Calculated properties

We ran DFT-HSE06 on Na2LiInBr2Cl4 (P1) (+1.6% uniaxial strain along [100]) and found that its calculated E_g^dir is 4.638 eV. When Sr2YAgTe4 (P2/m) is calculated with DD-RSH-CAM, the calculated E_g^dir is 1.732 eV. Experimentally, unstrained HfSe2 (1T, P-3m1) has a smallest direct gap of 2.02 eV (reflectivity). When 1T-hafnium(IV) selenide (uniaxially strained by +1% along [0001]) is calculated with rev-vdW-DF2, the calculated E_g^dir is 1.444 eV. We ran DFT (LDA) on MgZn₇S₇Se (P3m1) and found that its calculated E_g^dir is 1.555 eV. Experiment gives unstrained SiC (cubic, F-43m) a smallest direct gap of 6.0 eV (300 K). We ran DFT-HSE06 on wurtzite carborundum (under biaxial strain of -0.75% in the (112̄0) plane) and found that its calculated E_g^dir is 5.031 eV. When ZnSiAs2 (I-42d) at ambient pressure is measured, the smallest direct gap is 2.13 eV (300 K, A transition, electroreflectance). We ran DD-RSH-CAM on chalcopyrite zinc silicon diarsenide (at 3 gigapascals) and found that its calculated E_g^dir is 1.632 eV. We ran revPBE0 on β-BaHfP₂O₈ (under biaxial strain of +0.75% in the (0001) plane) and found that its calculated E_g^dir is 7.049 eV. We ran sX-LDA on BeMg4S3Te2 (R3m) and found that its calculated E_g^dir is 1.500 eV. When RbKCa₂As₂ (P4mm) (in the unit cell of RbKCa₂P₂) is calculated with DFT-PBEsol, the calculated E_g^dir is 1.733 eV. When NaAlZrO4 (I-4) is calculated with TM, the calculated E_g^dir is 4.219 eV. When RbLi₂Sb (R3̄m) is calculated with DFT-HSE06, the calculated E_g^dir is 1.153 eV and the directional harmonic mean hole mass ⟨1/m_h*⟩⁻¹ is 0.323 m_0. We ran PBEsol+D3(BJ) on InAl2P3 (I-4m2) (at 8 GPa) and found that its calculated E_g^dir is 1.545 eV. When GaIn₄As₃P₂ (R3m) (at 1 gigapascals) is calculated with DFT-HSE06, the calculated E_g^dir is 0.611 eV. We ran DD-RSH-CAM on AlBN₂ (R3m) (at 10 gigapascals) and found that its calculated E_g^dir is 6.125 eV. We ran r²SCAN+rVV10 on SnBrI (C2/m) (in the unit cell of PbBrI) and found that its calculated E_g^dir is 2.193 eV. As measured, unstrained Ag3AsO4 (P-43n) has a band gap of 1.55 eV (powder, diffuse reflectance). We ran DFT-r2SCAN on silver orthoarsenate (Ag₃AsO₄) (P4̄3n) (under biaxial strain of +3% in the (001) plane) (remark: doubtful: the gap is so narrow that the bands may be crossed or inverted) and found that its calculated E_g^dir is 0.213 eV.